## marcasite-type RuSb2 (Pnnm)
OFR2 results
atomic volume: 21.2 Å^3/atom
measured: volume 21.05 Å³/atom (diffraction)

## Sn₅Si₂C (No. 156), at 8 GPa
optB86b-vdW results
DOS near EF (about ±0.2 eV): 0.287 states/eV per atom